DFT results

Task: estimate the PBEsol result for Na4Mn4PAs3 [P4mm] (+0.8% biaxial strain in the (100) plane).
Answer: largest spin moment on one atom 3.304 μB, energy relative to the unstrained cell 0.630 meV/atom and mean in-plane stress, positive in tension 0.770 GPa

Q: What does optB88-vdW give for rock-salt LaAs [Fm-3m] (+0.5% uniaxial strain along [110])?
A: The volume is 30 Å³/atom.
When unstrained LaAs (Fm-3m) is measured, the volume is 29.09 Å³/atom (diffraction).

Task: estimate the r2SCAN result for fresnoite (Ba2TiSi2O8) (ε_biax = +1.5% in the (001) plane).
Answer: lattice constant a 8.680 Å, lattice constant c 5.135 Å, density 4.349 g/cm³, mean distance to the nearest neighbour 1.796 Å, shortest distance from Ti to its first shell of neighbours 1.693 Å and longest distance from Ti to its first shell of neighbours 1.693 Å
When unstrained Ba2TiSi2O8 (P4bm) is measured, a = 8.518, c = 5.211 Å (diffraction). When unstrained Ba2TiSi2O8 (fresnoite, P4bm) is measured, the density is 4.43 g/cm³.

Task: estimate the MACE-MPA-0 (machine-learned potential) result for Fe3Ir3AsP2 [Pm].
Answer: lowest optical phonon at the zone centre (negative if imaginary) 63.79 cm⁻¹

Task: estimate the PBEsol+D3 result for ordered GaSe0.75S0.25 [P-6m2].
Answer: computed band gap 0.8 eV

Q: What does LAK give for ordered SnS0.25Se0.5Te0.25 [Pm] (cell parameters taken from Ge4SSe2Te) (remark: doubtful)?
A: The density of states within about 0.2 eV of the Fermi level is 0.050 states/eV per atom.

Task: estimate the PBE result for BaPd2CSe [P4mm] (+1% biaxial strain in the (100) plane).
Answer: density of states within about 0.2 eV of the Fermi level 0.365 states/eV per atom

Task: estimate the PBE result for ordered Hg0.5Mg0.5S [P3m1] (+2% [0001] uniaxial strain, lateral dimensions fixed) (remark: doubtful).
Answer: static permittivity 13

Q: What does GFN1-xTB (tight binding) give for AlB5N6 [P-62m] (-1.5% strain applied along the [1-100] axis)?
A: The energy relative to the unstrained cell is 4.005 meV/atom and the uniaxial stress, positive in tension is -8.396 GPa.

Q: What does PET-OMat-S (machine-learned potential) give for W2VSi6 [C2/m]?
A: The volume is 13 Å³/atom.

Q: What does r2SCAN give for ThFe4Al8 [I4/mmm] (+1.5% strain applied along the [110] axis)?
A: The net moment is 0.5 μB/atom.

Task: estimate the PBEsol result for 27R-SiC [R3m] (ε_biax = +1.2% in the (0001) plane).
Answer: hole mass (harmonic mean over directions) 0.618 m_e, energy relative to the unstrained cell 5.350 meV/atom and mean in-plane stress, positive in tension 6.821 GPa
In the lab, SiC (6H, P63mc) shows a hole mass of 1 m_e (p-type, Hall measurements).

Task: estimate the PBEsol result for HfZrSi2O8 [Pmm2].
Answer: density 6.597 g/cm³, mean distance to the nearest neighbour 1.856 Å, lattice constant a 3.798 Å, lattice constant b 4.809 Å, lattice constant c 6.254 Å and mean distance from the Si site to its 8 nearest neighbours 2.032 Å

Q: What does GFN1-xTB (tight binding) give for ordered MoS0.5Se1.5 [P-3m1] (remark: doubtful: it relaxed to a cell whose proportions differ from the given one's by over 8%)?
A: The elastic constant C33 is 72.30 GPa, the elastic constant C44 is 5.46 GPa and the Poisson's ratio (Hill average) is 0.297.

Task: estimate the MACE-MPA-0 (machine-learned potential) result for GaNbC2 [P6_3mc] (ε_biax = +1.5% in the (11-20) plane) (remark: doubtful: it relaxed to a cell whose proportions differ from the given one's by over 8%).
Answer: energy relative to the unstrained cell 3.714 meV/atom and mean in-plane stress, positive in tension 3.114 GPa

Q: What does PBEsol give for Si6CGe5 [P3m1]?
A: The density of states within about 0.4 eV of the Fermi level is 0.083 states/eV per atom.